Simulation summary

We ran r²SCAN on Na3Ba2N (No. 164) and found that its mass density is 2.66 g/cm^3, its formation energy ΔEcp relative to the most competing phases is 5 meV per atom, its cohesive energy (E_coh) is 2.31 eV/atom and its total density of states (TDOS) at EF is 0.50 per eV per atom.
We ran r²SCAN on CuSi2BAs4 (No. 121) and found that its mean atomic volume is 19 Å^3/atom.
We ran r2SCAN+rVV10 on SbSe2 (No. 12) and found that its elastic shear modulus is 14 GPa and its Young's modulus is 35 GPa.
When Heusler Ru2TiSn (start: HSE06) is calculated with G0W0@HSE06 (with r2SCAN's spin-orbit coupling added), the smallest direct quasiparticle gap from G0W0 on top of HSE06, including SOC is 0.58 eV and the minimum direct gap minus fundamental gap (G0W0 on HSE06, with spin-orbit coupling) is 0.17 eV.
When Sc2S3 (No. 12) is calculated with r²SCAN, the mass density is 2.85 g/cm^3, the formation energy ΔEcp relative to the most competing phases is 80 meV per atom and the cohesive energy (E_coh) is 5.50 eV/atom. When Sc2S3 (Fddd) is measured, the cohesive energy is 5.71 eV per atom (heats of formation). When Sc2S3 (orthorhombic, Fddd) is measured, the density is 2.91 g/cm³ (298 K).
When VCoSi (No. 216) (temperature: 300, bands: hse06, carriers: holes, doping: 19) is calculated with AMSET without the carriers' screening of phonons (r2SCAN's bands fitted to HSE06's, with spin-orbit coupling), the Seebeck coefficient calculated with AMSET at room temperature and a hole concentration of 10¹⁹ cm⁻³ is 479 μV/K, the maximum p-type power factor at room temperature from AMSET is 125.2 μW/(cm K²), the (S²σ)_max for hole doping along the highest-PF axis (AMSET, T = 300 K) is 125.2 μW/(cm K²), the thermoelectric power factor (PF) anisotropy ratio, best/worst axis, with hole doping optimized for the best axis (AMSET, T = 300 K) is 1.0 and the maximum p-type thermoelectric figure of merit at room temperature (assumed κL) is 1.61.
When PbRe2O8 (No. 164) is calculated with HSE, the calculated minimum direct energy gap is 5.13 eV.
When Mg2AlB4O (No. 166) is calculated with r²SCAN, the formation enthalpy is -0.9 eV/atom.
When Ni2SiO4 (No. 227) is calculated with r2SCAN+U, the total magnetic moment per atom is 0.0 μB per atom.
We ran optB86b-vdW on Nb4As3Te2 (No. 160) and found that its mass density is 7.71 g/cm^3, its formation energy ΔEcp relative to the most competing phases is 52 meV per atom and its total density of states (TDOS) at EF is 0.54 per eV per atom.
When Fe3N (C2221) is calculated with r²SCAN, the compression modulus is 170 GPa. Experimentally, Fe3N (P6322) has a bulk modulus of 154 GPa (powder, synchrotron X-ray diffraction in a diamond anvil cell).
When CaHfTeO6 (P312) is calculated with r²SCAN, the compression modulus is 105 GPa.
We ran r²SCAN on LiSnS (No. 12) and found that its total magnetic moment per atom is 0.0 μB per atom.
We ran r²SCAN on Ca3In2O4 (No. 164) and found that its mass density is 4.64 g/cm^3, its formation energy ΔEcp relative to the most competing phases is 109 meV per atom and its cohesive energy (E_coh) is 4.88 eV/atom.
We ran AMSET without the carriers' screening of phonons (r2SCAN's bands fitted to HSE06's, with spin-orbit coupling) on LaNiBi (No. 216) (temperature: 900, bands: hse06, carriers: electrons, doping: 19) and found that its thermoelectric power from AMSET for 10¹⁹ electrons/cm³ at 900 K is -90 μV/K, its AMSET power factor at 900 K and optimal electron doping is 210.4 μW/(cm K²), its maximum n-type power factor along the best axis at 900 K (AMSET) is 210.4 μW/(cm K²), its n-type power factor anisotropy at 900 K (AMSET, best-axis peak over worst-axis value at the same doping) is 1.0 and its peak n-type ZT at 900 K with an assumed lattice thermal conductivity is 2.67.
When InSb3O6 (No. 5) is calculated with HSE, the calculated bandgap energy is 3.4 eV.
When NpWO6 (No. 129) is calculated with r2SCAN+U, the mean atomic volume is 24 Å^3/atom.
When PtS2 (P63mc) is calculated with r2SCAN+rVV10, the mean atomic volume is 19 Å^3/atom. As measured, PtS2 (P-3m1) has a volume of 18.26 Å³/atom (diffraction).
We ran r²SCAN on Zr2Nb4In (No. 139) and found that its logarithmic average phonon frequency ω_log in r2SCAN is 12.3 meV, its r2SCAN London penetration depth λL in the clean limit is 61 nm, its clean-limit coherence length is 17 nm, its relative width of the superconducting gap distribution on the Fermi surface (r2SCAN functional) is 41 % and its r2SCAN product λ⟨ω²⟩ of EPC constant and mean square phonon frequency is 286 meV².
We ran r2SCAN, from the Fermi surface on TiTaN2 (No. 194) and found that its directionally averaged Drude plasma energy is 4.28 eV.
We ran r2SCAN+rVV10 on CaPbCu2SnTe4 (No. 22) and found that its formation enthalpy is -0.6 eV/atom.
We ran r2SCAN+U on Mg2VO3 (No. 12) and found that its elastic shear modulus is 124 GPa and its Young's modulus is 300 GPa.
When AgPdAuSiSe4 (Iba2) is calculated with rev-vdW-DF2, the calculated minimum direct energy gap is 0.62 eV.
We ran r²SCAN on GaAlF6 (No. 74) and found that its total magnetic moment per atom is 0.0 μB per atom.